DFT results

[DFT (r2SCAN)] RbY2InS4 (space group P-6m2), (11-20)-plane biaxial strain: +1%: relative change in the (11-20) interplanar spacing = -0.610 %
[PET-OMat-S (machine-learned potential)] PbSnSTe (space group P2/m): volume per atom = 29.9 Å³ per atom
[PET-OMAD-S+D3(BJ) (machine-learned potential)] Ga4AlAs3Sb2 (space group R3m), (10-10)-plane biaxial strain: -1.2% (remark: without LO-TO splitting): ω_max(Γ) = 373 cm⁻¹
[r2SCAN0+SOC] LaSe2 (lanthanum diselenide) (space group Immm), (010)-plane biaxial strain: +0.75%: calculated direct band gap = 2.949 eV, E_strained − E_unstrained = 0.910 meV atom⁻¹, mean biaxial stress (tension positive) = 0.648 GPa
[MACE-MPA-0 (machine-learned potential)] BiSb3Ge2O10 (space group P1): θ_D from elastic constants = 238.4 K
[DFT (PBEsol)] Pt8Ag (space group I4/mmm): volume per atom = 15.2 Å³ per atom
[OFR2] fluorite-type PtSn2, (110)-plane biaxial strain: +2.4%: density of states within about 0.2 eV of the Fermi energy = 0.360 states/eV per atom, average v_F = 8.381 10⁵ m/s, E_strained − E_unstrained = 11.03 meV atom⁻¹, mean biaxial stress (tension positive) = 3.179 GPa
[SevenNet-0 (machine-learned potential)] SrTiF6 (space group R-3m): volume per atom = 13.6 Å³ per atom
[DFT (PBEsol)] LaSbO4 (lanthanum orthoantimonate) (space group I41/a) (remark: without LO-TO splitting): ω_max(Γ) = 709 cm⁻¹
[SCAN+rVV10] Rh2MgIn (space group P4/mmm): density of states within about 0.2 eV of the Fermi energy = 0.294 states/eV per atom, average v_F = 7.257 10⁵ m/s
[HLE16] KCu3S2 (space group P-3m1): calculated electronic band gap = 3.27 eV [measured: KCu3S2 (C2/m): band gap = 1.46 eV (powder, UV-vis absorption)]
[rVV10] Bi3AsS2Se4 (space group Cm): formation energy = -0.35 eV per atom
[hybrid DFT (HSE06)] RbCsK3F5 (space group Cm): polycrystalline transverse sound velocity = 2.097 km/s, θ_D from elastic constants = 248.8 K
[hybrid DFT (HSE06)] CdHgO2 (space group I-42d): volume per atom = 17.0 Å³ per atom [measured: CdHgO2 (C2/m): volume = 15.04 Å³/atom (diffraction)]
[DFT (r2SCAN)] BaMgTe2 (space group R3m) (remark: doubtful): electron band mass = 0.60 m0
[DFT (r2SCAN)] MgYCo4 (space group F-43m): formation energy = -0.09 eV per atom
[DFT (PBEsol)] Mn2B (dimanganese boride) (space group I4/mcm): lowest zone-center optical phonon frequency (negative if imaginary) = 243.3 cm⁻¹
[DFT (r2SCAN)] Cu2MnSbS4 (space group I-42m): lattice constant a = 5.538 Å, lattice constant c = 10.83 Å, ρ_calc = 4.318 g/cm3, average nearest-neighbor distance = 2.345 Å, average bond length from Cu to its 4 closest atoms = 2.304 Å
[B3LYP+SOC] Rb2Li2HfSe4 (space group C222): calculated electronic band gap = 3.93 eV
[DFT (PBEsol)] CaGa6 (space group P4/mmm) (remark: without LO-TO splitting): ω_max(Γ) = 275 cm⁻¹
[hybrid DFT (HSE06)] ZnCd2S2Te (space group Cm): ρ_calc = 5.064 g/cm3, average nearest-neighbor distance = 2.481 Å, average bond length from Zn to its 4 closest atoms = 2.465 Å, average bond length from Cd to its 4 closest atoms = 2.649 Å
[DFT (PBEsol)] Ca3SnSe4 (space group Cmmm): low-frequency dielectric constant = 19.9
[r2SCAN+SOC] A15 Nb3In, (110)-plane biaxial strain: +1%: volume per atom = 18.7 Å³ per atom [measured: unstrained Nb3In (Pm-3n): volume = 18.64 Å³/atom (diffraction)]
[hybrid DFT (HSE06)] K2AlH5 (space group P4/mmm): lowest zone-center optical phonon frequency (negative if imaginary) = 97.70 cm⁻¹
[DFT-LDA] AuSbO4 (space group C2/c) (remark: doubtful): harmonic mean of the directional hole effective masses = 4.125 m0
[hybrid DFT (HSE06)] Mg3Y3RhSi2 (space group P-62m): density of states within about 0.2 eV of the Fermi energy = 0.387 states/eV per atom
[DFT (r2SCAN)] LiTaPtZn (space group F-43m): lattice constant a = 6.139 Å, ρ_calc = 12.87 g/cm3, average nearest-neighbor distance = 2.658 Å
[DFT (r2SCAN)] BaSeO4 (barium selenate) (space group I41/amd): ρ_calc = 4.373 g/cm3, average nearest-neighbor distance = 1.823 Å, lattice constant a = 7.810 Å, lattice constant c = 6.980 Å, ⟨d_NN⟩ (Ba site, 8-fold coordination) = 2.758 Å
[DFT (PBEsol)] Ruddlesden–Popper Sr3Ti2O7: calculated electronic band gap = 1.93 eV [measured: band gap = 3.2 eV (layered perovskite)]
[optPBE-vdW] YRh (space group P63/mmc): formation energy = -0.81 eV per atom [measured: YRh (Pm-3m): formation enthalpy = -152 kJ/mol (298 K, high temperature calorimetry)]
[DFT (PBEsol)] SnCd2Te3 (space group Ama2): formation energy = -0.29 eV per atom
[B1WC] ZnO (zinc monoxide) (space group P42/mnm): calculated direct band gap = 2.191 eV [measured: ZnO (wurtzite, P63mc): band gap = 3.4 eV (300 K)]